First-principles data

Crystal, Symmetry, Theory, Bulk modulus B [GPa], expt.
α-SnSe, Pnma, r²SCAN+rVV10, 30, "bulk modulus = 31.1 GPa (alpha-SnSe, GeS type, orthorhombic Pnma, synchrotron powder XRD in DAC)"
monoclinic Mg3VO4, P2/c, r²SCAN+U, 171, -
orthorhombic MgCd2Te2S, Imm2, r²SCAN+rVV10, 46, -
orthorhombic MnPd3Cu4, Immm, DFT-r2SCAN, 161, -
Mn3Ru13, Amm2, DFT-r2SCAN, 253, -
monoclinic La6Ir3Ag, P2_1/m, DFT-r2SCAN, 51, -
hexagonal Ta2Mn3Ge, P6_3/mmc, DFT-r2SCAN, 180, -
orthorhombic TiP2, Pnma, DFT-r2SCAN, 137, -